At the MACE-MPA-0 (machine-learned potential) level, Li₂HgSiSSe₃ (space group Cm) (remark: without LO-TO splitting) shows a maximum zone-center phonon frequency (no LO-TO splitting) of 464 cm⁻¹.

According to MACE-MPA-0 (machine-learned potential), Ta₃W₂Mo₄ (space group P3̄m1) (remark: without LO-TO splitting) has a maximum zone-center phonon frequency (no LO-TO splitting) of 236 cm⁻¹.

According to PET-OMat-S (machine-learned potential), Mg2Cd5S5Se2 (space group Cm) (remark: without LO-TO splitting) has a maximum zone-center phonon frequency (no LO-TO splitting) of 329 cm⁻¹.

According to DFT (PBEsol), LiTaS₃ (space group Pnma) (remark: without LO-TO splitting) has a maximum zone-center phonon frequency (no LO-TO splitting) of 464 cm⁻¹.

According to MACE-MPA-0 (machine-learned potential), TaCrIr₆ (space group P4/mmm) (remark: without LO-TO splitting) has a maximum zone-center phonon frequency (no LO-TO splitting) of 216 cm⁻¹.

According to MACE-MPA-0 (machine-learned potential), AlSiTaO₆ (space group P4₂nm) (remark: without LO-TO splitting) has a maximum zone-center phonon frequency (no LO-TO splitting) of 880 cm⁻¹.

At the PET-OMat-S (machine-learned potential) level, V₉Cr₄ (space group R3̄m) (remark: without LO-TO splitting) shows a maximum zone-center phonon frequency (no LO-TO splitting) of 429 cm⁻¹.

At the DFT (PBEsol) level, a sheet of CrSe2 (remark: not the ground state; without LO-TO splitting) shows a maximum zone-center phonon frequency (no LO-TO splitting) of 265 cm⁻¹.

According to MACE-MPA-0 (machine-learned potential), AgSc2CSn (space group P4/mmm) (remark: without LO-TO splitting) has a maximum zone-center phonon frequency (no LO-TO splitting) of 559 cm⁻¹.

According to MACE-MPA-0+D3(BJ) (machine-learned potential), CuAgSc₂S₃Te (space group Cm) (remark: without LO-TO splitting) has a maximum zone-center phonon frequency (no LO-TO splitting) of 358 cm⁻¹.

According to rVV10, C₅H₅Br₅ (space group P2₁/c) (remark: without LO-TO splitting) has a maximum zone-center phonon frequency (no LO-TO splitting) of 3068 cm⁻¹.

At the PET-OMat-S (machine-learned potential) level, La6P2SbAs3 (space group Cm) (remark: without LO-TO splitting) shows a maximum zone-center phonon frequency (no LO-TO splitting) of 231 cm⁻¹.

According to PET-OMAD-S (machine-learned potential), rorisite (CaFCl) (space group P4/nmm) (+2.4% biaxial strain in the (001) plane) (remark: without LO-TO splitting) has a maximum zone-center phonon frequency (no LO-TO splitting) of 323 cm⁻¹.

According to PET-OMat-S+D3(BJ) (machine-learned potential), C14H8S6 (space group P21/c) (at 2 GPa) (remark: without LO-TO splitting) has a maximum zone-center phonon frequency (no LO-TO splitting) of 3212 cm⁻¹.

At the PET-MAD-S 1.6+D3(BJ) (machine-learned potential) level, C₈H₁₂ (space group C2/c) (at 4 GPa) (remark: without LO-TO splitting) shows a maximum zone-center phonon frequency (no LO-TO splitting) of 3260 cm⁻¹.

At the PET-MAD-S 1.6+D3(BJ) (machine-learned potential) level, BaYSe₂Cl (space group P4/mmm) (remark: without LO-TO splitting) shows a maximum zone-center phonon frequency (no LO-TO splitting) of 356 cm⁻¹.

At the SevenNet-0 (machine-learned potential) level, Hf₂TaWC₄ (space group C2/m) (remark: without LO-TO splitting) shows a maximum zone-center phonon frequency (no LO-TO splitting) of 647 cm⁻¹.

At the MACE-MPA-0 (machine-learned potential) level, Co₂AlPb₂ (space group P3̄m1) (remark: without LO-TO splitting) shows a maximum zone-center phonon frequency (no LO-TO splitting) of 340 cm⁻¹.

According to DFT (PBEsol), Ti₂Nb₄Ni₉ (space group P1̄) (remark: without LO-TO splitting) has a maximum zone-center phonon frequency (no LO-TO splitting) of 278 cm⁻¹.

According to DFT (PBEsol), Nb₂RuCu₃ (space group P6₃/mmc) (remark: without LO-TO splitting) has a maximum zone-center phonon frequency (no LO-TO splitting) of 355 cm⁻¹.

At the DFT (PBEsol) level, La3CuN3 (space group P4/mmm) (remark: without LO-TO splitting) shows a maximum zone-center phonon frequency (no LO-TO splitting) of 609 cm⁻¹.

At the MACE-MPA-0 (machine-learned potential) level, Fe₆Mn₅Ni (space group Immm) (remark: without LO-TO splitting) shows a maximum zone-center phonon frequency (no LO-TO splitting) of 223 cm⁻¹.

At the MACE-MPA-0+D3(BJ) (machine-learned potential) level, Mg₄Zn₃O₇ (space group R3̄m) (remark: without LO-TO splitting) shows a maximum zone-center phonon frequency (no LO-TO splitting) of 576 cm⁻¹.

At the MACE-MPA-0 (machine-learned potential) level, ZrIrGa5 (space group P4/mmm) (remark: without LO-TO splitting) shows a maximum zone-center phonon frequency (no LO-TO splitting) of 251 cm⁻¹.

According to MACE-MPA-0 (machine-learned potential), Hf₇AlC₂N₂ (space group Pmm2) (remark: without LO-TO splitting) has a maximum zone-center phonon frequency (no LO-TO splitting) of 562 cm⁻¹.

As measured, AlSb (F-43m) has a highest zone-centre phonon of 319 cm⁻¹ (infrared reststrahlen reflectivity). At the r2SCAN meta-GGA level, AlSb (space group F4̄3m) (remark: without LO-TO splitting) shows a maximum zone-center phonon frequency (no LO-TO splitting) of 314 cm⁻¹.

According to DFT (PBEsol), Ti₅SnGa₂O₂ (space group Amm2) (remark: without LO-TO splitting) has a maximum zone-center phonon frequency (no LO-TO splitting) of 546 cm⁻¹.

According to MACE-MPA-0+D3(BJ) (machine-learned potential), C₉H₈BrNO (space group P1̄) (at 8 GPa) (remark: without LO-TO splitting) has a maximum zone-center phonon frequency (no LO-TO splitting) of 3238 cm⁻¹.

According to DFT (PBEsol), Nb₂Mn₃Au (space group P6₃/mmc) (remark: without LO-TO splitting) has a maximum zone-center phonon frequency (no LO-TO splitting) of 321 cm⁻¹.

According to PET-MAD-S 1.6 (machine-learned potential), BaCuAsF (space group P4/nmm) (remark: without LO-TO splitting) has a maximum zone-center phonon frequency (no LO-TO splitting) of 262 cm⁻¹.

According to PET-OMAD-S (machine-learned potential), SrMgGa₄ (space group P6/mmm) (remark: without LO-TO splitting) has a maximum zone-center phonon frequency (no LO-TO splitting) of 203 cm⁻¹.

According to PET-OMat-S (machine-learned potential), LiAuZn₂Ge (space group I4mm) (remark: without LO-TO splitting) has a maximum zone-center phonon frequency (no LO-TO splitting) of 217 cm⁻¹.